DFT results

We ran r2SCAN on CaAu (space group Pm-3m, cubic) (without spin polarization) and found that its formation energy from the elements is -0.8 eV/atom. We ran r²SCAN+rVV10 on Sr2NCl (space group R-3m) and found that its cell volume per atom is 23 Å3/atom. In experiments on it, the volume is 22.81 Å³/atom (diffraction). We ran r2SCAN on GdLuNi4 (space group F-43m) and found that its max. atomic moment is 7.07 Bohr magnetons, its magnetization is 0.00 T, its magnitude of the spin polarisation P at the Fermi energy is 0.0 % and its energy gain of the FM state over the most stable alternative spin configuration is -1 meV per magnetic atom. We ran r²SCAN+rVV10 on CuC4N3 (space group C2/c) and found that its frequency of the lowest Γ-point optical mode is -76 cm^-1 and its highest phonon frequency at Γ with the non-analytical term correction is 2294 cm^-1. We ran r²SCAN+rVV10 on W2Be10C7 (space group R3m, rhombohedral) and found that its cell volume per atom is 7 Å3/atom. When CsNb3Te3 (space group P21/m, monoclinic) (without spin polarization) is calculated with r²SCAN+rVV10, the calculated density is 6.11 g/cm³, the cohesive energy per atom is 4.79 eV/atom and the density of states at the Fermi energy is 0.574 per eV per atom. We ran r2SCAN on Na3Li4Ca4Bi5 (space group I-4, tetragonal) and found that its total magnetic moment per atom is 0.0 μ_B/atom. We ran PBE on RbBi2 (space group P63/mmc, hexagonal) and found that its calculated VBM–CBM gap is 0.0 eV. Experimentally, RbBi2 (Fd-3m) has a band gap of 0 eV (a metal, no gap). When TiBe (space group Pm-3m, cubic) is calculated with PBE, the formation energy from the elements is -0.1 eV/atom. We ran r2SCAN on Na2MoO4 (space group Pc, monoclinic) and found that its total magnetic moment per atom is 0.0 μ_B/atom. We ran r²SCAN+rVV10 on K2LiVP2 (space group Ibam, orthorhombic) and found that its calculated density is 2.43 g/cm³, its energy above the lowest-energy combination of other phases is -24 meV/atom and its cohesive energy per atom is 3.27 eV/atom. When Rb2OSeCl4 (space group Cmcm, orthorhombic) is calculated with G0W0 with the Bethe-Salpeter equation (from r²SCAN), the lowest direct exciton energy (G0W0+BSE) is 4.01 eV and the calculated excitonic binding energy entering the optical bandgap is 1.52 eV. We ran r2SCAN on ScNbSe4 (space group P2/m, monoclinic) and found that its formation energy from the elements is -1.3 eV/atom. When MnCrF5 (space group C2/c, monoclinic) is calculated with r²SCAN+U, the shear modulus is 37 GPa and the tensile modulus is 96 GPa. We ran PBE on CeRh2In (space group I4/mmm, tetragonal) and found that its max. atomic moment is 0.27 Bohr magnetons, its magnetization is 0.04 T, its magnitude of the spin polarisation P at the Fermi energy is 60 % and its energy gain of the FM state over the most stable alternative spin configuration is 2 meV per magnetic atom. When Ba3InCl3F6 (space group P63/m) is calculated with r2SCAN, the cell volume per atom is 20 Å3/atom. In experiments on it, the volume is 20.28 Å³/atom (293 K, diffraction). When Cs6SnI2 (space group P4/mnc) is calculated with PBE, the total magnetic moment per atom is 0.0 μ_B/atom. When YI3 (space group R-3) is calculated with HSE06+D3, the cell volume per atom is 40 Å3/atom. In the lab, YI3 (R-3) shows a volume of 42.23 Å³/atom (293 K, diffraction). When ScCrTi2O6 (space group P1) is calculated with r²SCAN+U, the formation energy from the elements is -3.1 eV/atom. When TlFeS2 (space group Ima2, orthorhombic) is calculated with HSE06, the calculated VBM–CBM gap is 2.2 eV. When Na4Ra2SnAs4 (space group P61, hexagonal) is calculated with r²SCAN+rVV10, the formation energy from the elements is -0.7 eV/atom. We ran PBE on HoReB2 (space group Pnma, orthorhombic) (remark: 4f moments left out) and found that its total magnetic moment per atom is 0.0 μ_B/atom. We ran r2SCAN on NaCu2F6 (space group P41, tetragonal) and found that its max. atomic moment is 1.05 Bohr magnetons, its magnetization is 0.00 T and its energy gain of the FM state over the most stable alternative spin configuration is -37 meV per magnetic atom. We ran r2SCAN on RbCuCoS2 (space group I-4m2, tetragonal) and found that its cell volume per atom is 21 Å3/atom.